Crystal & Symmetry & Case & Functional & Remark & Result & lab value \\
\hline
Mg3CdO4 & P3m1 & - & AM05 & - & hole mass (harmonic mean over directions) 1.102 m_e & - \\
intermetallic LiSc (100) & P4/nmm & 4.8 Å film & DFT-r2SCAN & doubtful: it includes the strain energy of another functional's geometry & surface energy 0.84 J/m² & - \\
Rb2B2SeS5 & P21 & - & DFT-PBEsol & - & volume 23.4 Å³ per atom & - \\
bcc Mo (110) & - & 15.6 Å film & DFT-PBE & - & surface energy 2.89 J/m² & Mo (bcc, Im-3m): mean surface energy 2.2 J/m² \\
magnesium cadmium sulfide MgCdS$_2$ & P3m1 & - & DFT-PBEsol & - & calculated band gap 1.90 eV & - \\
indium gallium nitride InGa$_2$N$_3$ & P3m1 & Vac$_\text{In}^{×}$ defect (site 1 of 2), 36-atom cell & DFT-PBE & doubtful: the moment doesn't fit the electron count, so bands are partly filled on this k-mesh & net spin moment of the cell 2.749 μB; largest spin moment on one atom 0.547 μB & - \\
Ga$_3$P$_2$As & P$\bar{4}$m2 & Vac$_\text{As}^{×}$ defect, 24-atom cell, from the pure elements & PET-OMat-S (machine-learned potential) & - & formation energy 2.73 eV & - \\
zincblende AlAs (110) & - & 10.1 Å film & HSE06@PBE & - & electron affinity 4.29 eV & AlAs (F-43m): electron affinity 3.5 eV (300 K) \\
Cd$_2$SSe (11$\bar{2}$0) & R3m & 6.4 Å film & DFT-PBE & - & surface energy 0.33 J/m² & - \\
beta-Mn$_2$V$_2$O$_7$ & - & - & DFT-r2SCAN & not the ground state & formation energy -2.43 eV per atom & - \\
anti-K2NiF4-type Ca$_4$As$_2$O (100) & - & 6.7 Å film & WC & - & work function 2.62 eV & - \\
Bi$_2$O$_2$Te (100) & I4/mmm & 3.9 Å film & DFT (LDA) & - & surface energy 0.54 J/m² & - \\
tungsten molybdenum oxide WMoO$_6$ & Amm2 & W$_\text{Mo}^{×}$ defect, 32-atom cell & rev-vdW-DF2 & - & calculated widest gap near the Fermi level 0.321 eV; calculated gap between filled and empty levels 0.321 eV & - \\
titanium molybdenum carbide TiMoC & P3m1 & - & DFT-PBE & doubtful: it includes the strain energy of another functional's geometry & formation energy -0.49 eV per atom & - \\
HgIn & R-3m & neutral Hg vacancy, 32-atom cell & LAK & - & density of states within about 0.4 eV of the Fermi level 0.422 states/eV per atom & - \\
filled skutterudite LaFe$_4$P$_{12}$ & - & Vac$_\text{P}^{×}$ defect, 34-atom cell & DFT-PBE & - & density of states within about 0.4 eV of the Fermi level 0.251 states/eV per atom & - \\
CdHfCl6 & R3 & - & DFT-PBE & doubtful & hole mass (harmonic mean over directions) 2.095 m_e & - \\
Cd$_2$ZnS$_2$Se (100) & Imm2 & 8.1 Å film & DFT-HSE06 & - & calculated band gap 2.83 eV & - \\
intermetallic Mn$_2$Al$_5$ (100) & P4/mbm & 8.8 Å film & DFT-PBEsol & - & work function 4.16 eV & - \\
hafnium cobalt nickel silicide HfCoNiSi$_2$ & I$\bar{4}$m2 & (100) surface, 3.7 Å film & DFT-r2SCAN & - & surface energy 2.31 J/m² & - \\
perovskite CdSnO$_3$ (001) & - & 8.3 Å film & DFT-PBE & - & ionization energy 6.60 eV & - \\
rock-salt SrSe & Fm-3m & - & DFT-PBEsol & - & bulk modulus 45 GPa & bulk modulus 43 GPa (rock-salt) \\
Ca2AuN & Cmcm & - & r2SCAN+D4 & - & volume 19.4 Å³ per atom & volume 19.89 Å³/atom (diffraction) \\
SrPbZrTiO$_6$ & Pmm2 & - & DFT-PBE & doubtful: the cell and its end members may not have kept one structure & energy of mixing from Pb2ZrTiO6 and Sr2ZrTiO6 in the P4mm structure 1.756 meV/atom & - \\
monoclinic ZrO2 & P21/c & - & DFT-PBE & - & calculated smallest direct gap 3.747 eV & smallest direct gap 5.3 eV (monoclinic, electron energy loss spectroscopy) \\
HfZrSiGeO$_8$ & I$\bar{4}$m2 & - & DFT-PBE & - & formation energy -2.87 eV per atom & - \\
Pt5Pd3 & P2/m & In substituting for Pd (next to 6 Pd and 6 Pt), 8.33% In & rev-vdW-DF2 & doubtful & density of states within about 0.4 eV of the Fermi level 1.357 states/eV per atom & - \\
Y$_2$Si$_3$N$_4$O$_3$ (100) & P$\bar{4}$2$_1$m & 7.6 Å film & PBE0@PBE & - & electron affinity 2.23 eV & - \\
C38-type MnAlGe (100) & - & 7.7 Å film & DFT-PBEsol & - & surface energy 1.68 J/m² & - \\
HgInAlO4 & R3m & - & DFT-PBE & without LO-TO splitting & highest zone-center phonon 647 cm⁻¹ & - \\
GeNiSi (110) & F$\bar{4}$3m & 7.9 Å film & DFT-PBEsol & - & work function 4.75 eV & - \\
Ag (100) & C2/m & 8.8 Å film & SCC-DFTB (tight binding) & - & density of states within about 0.2 eV of the Fermi level 0.375 states/eV per atom & - \\